Comparing methods with experiment: formation energy

### LuSn3 (Pm-3m)
| source | value | notes |
|---|---|---|
| r2SCAN meta-GGA | -0.267 eV/atom | calculated |
| experiment | -156.5 kJ/mol, or -0.4055 eV/atom | formation enthalpy, e.m.f. |

### NaTe3 (P-3c1)
| source | value | notes |
|---|---|---|
| r²SCAN+rVV10 | -0.466 eV/atom | calculated |
| r2SCAN meta-GGA | -0.474 eV/atom | calculated |
| experiment | -210.6 kJ/mol, or -0.5457 eV/atom | formation enthalpy |

### o-SiP
| source | value | notes |
|---|---|---|
| PBE0 | -0.191 eV/atom | calculated |
| PET-MAD (a learned potential that was trained on r²SCAN), at its own relaxed structure and not DFT's | -0.172 eV/atom | calculated |
| HSE06 hybrid DFT | -0.191 eV/atom | calculated |
| r2SCAN meta-GGA | -0.182 eV/atom | calculated |
| GGA-PBE | -0.173 eV/atom | calculated |
| DFT-LDA | -0.144 eV/atom | calculated |
| r²SCAN0 | -0.196 eV/atom | calculated |
| r²SCAN+D3 | -0.173 eV/atom | calculated |
| experiment | -61.9 kJ/mol, or -0.321 eV/atom | formation enthalpy, 298 K |
| experiment | -15 kcal/mol, or -0.325 eV/atom | formation enthalpy |

### orthorhombic NaClO4 (Cmcm)
| source | value | notes |
|---|---|---|
| the RPA on formation and cohesion (on r²SCAN's orbitals) | -0.57 eV/atom | calculated |
| optB86b-vdW | -0.659 eV/atom | calculated |
| PBE0 | -0.557 eV/atom | calculated |
| GGA-PBE | -0.554 eV/atom | calculated |
| r2SCAN meta-GGA | -0.652 eV/atom | calculated |
| GGA-PBEsol | -0.688 eV/atom | calculated |
| HSE06 hybrid DFT | -0.555 eV/atom | calculated |
| SCAN | -0.709 eV/atom | calculated |
| experiment | -382 kJ/mol, or -0.66 eV/atom | formation enthalpy, rhombic, 298 K |

### geminite (CuHAsO4·H2O)
| source | value | notes |
|---|---|---|
| r²SCAN+U+rVV10 | -1.157 eV/atom | calculated |
| r²SCAN+rVV10 | -1.12 eV/atom | calculated |
| experiment | -1112 kJ/mol for CuAsO5H3, or -1.152 eV/atom | formation enthalpy, triclinic geminite, powder, 298.15 K, acid-solution calorimetry |

### HgI2 (Cmc21)
| source | value | notes |
|---|---|---|
| vdW-DF3-opt2 | -0.239 eV/atom | calculated |
| r²SCAN+rVV10 | -0.332 eV/atom | calculated |
| HSE06+D3 | -0.343 eV/atom | calculated |
| rev-vdW-DF2 | -0.244 eV/atom | calculated |
| r²SCAN+D4 | -0.348 eV/atom | calculated |
| experiment | -102.9 kJ/mol, or -0.3555 eV/atom | formation enthalpy, yellow, 298 K |
| experiment | -24.6 kcal/mol, or -0.356 eV/atom | formation enthalpy, yellow, 298 K |
| experiment | -24.55 kcal/mol, or -0.3549 eV/atom | formation enthalpy, yellow, 298 K |

### KN3O4 (P21/c)
| source | value | notes |
|---|---|---|
| r2SCAN meta-GGA | -0.447 eV/atom | calculated |
| experiment | -264.18 kJ/mol, or -0.34226 eV/atom | formation enthalpy |
| experiment | -250 kJ/mol, or -0.324 eV/atom | formation enthalpy |

### argyrodite Ag8GeS6
| source | value | notes |
|---|---|---|
| r²SCAN0 | -0.311 eV/atom | calculated |
| LAK | -0.316 eV/atom | calculated |
| r²SCANh | -0.259 eV/atom | calculated |
| HSE06 hybrid DFT | -0.236 eV/atom | calculated |
| PBE+D3 | -0.139 eV/atom | calculated |
| revPBE+D3 | -0.135 eV/atom | calculated |
| r2SCAN meta-GGA | -0.225 eV/atom | calculated |
| PBE0 | -0.247 eV/atom | calculated |
| experiment | -288 kJ/mol, or -0.199 eV per atom | formation enthalpy, at 298 K, by electromotive force measurements |

### natrolite (Na2Al2Si3O10·2H2O)
| source | value | notes |
|---|---|---|
| r2SCAN meta-GGA | -2.496 eV/atom | calculated |
| experiment | -5732.7 kJ/mol for Na2Al2Si3O10(H2O)2, or -2.5833 eV/atom | formation enthalpy, natrolite, 298 K |

### cubic Ag2MoO4
| source | value | notes |
|---|---|---|
| r2SCAN meta-GGA | -1.314 eV/atom | calculated |
| DFT-LDA | -1.308 eV/atom | calculated |
| HSE06 hybrid DFT | -1.175 eV/atom | calculated |
| SCAN+rVV10 | -1.35 eV/atom | calculated |
| r²SCAN+D4 | -1.341 eV/atom | calculated |
| PBE0 | -1.187 eV/atom | calculated |
| r²SCAN+U+rVV10 | -1.205 eV/atom | calculated |
| GGA-PBEsol | -1.146 eV/atom | calculated |
| experiment | -200.5 kcal/mol, or -1.242 eV/atom | formation enthalpy, 298 K |

### NaH2PO4 (P21/c)
| source | value | notes |
|---|---|---|
| r2SCAN meta-GGA | -1.922 eV/atom | calculated |
| experiment | -1536.8 kJ/mol, or -1.991 eV/atom | formation enthalpy, 298 K |
| experiment | -1538 kJ/mol, or -1.993 eV/atom | formation enthalpy, 298 K |

### orthorhombic LuF3
| source | value | notes |
|---|---|---|
| r²SCAN+D4 | -4.371 eV/atom | calculated |
| r2SCAN meta-GGA | -4.392 eV/atom | calculated |
| r²SCAN+rVV10 | -4.452 eV/atom | calculated |
| experiment | -1680 kJ/mol, or -4.353 eV/atom | formation enthalpy, orthorhombic, 298 K |
| experiment | -1701 kJ/mol, or -4.407 eV/atom | formation enthalpy, orthorhombic |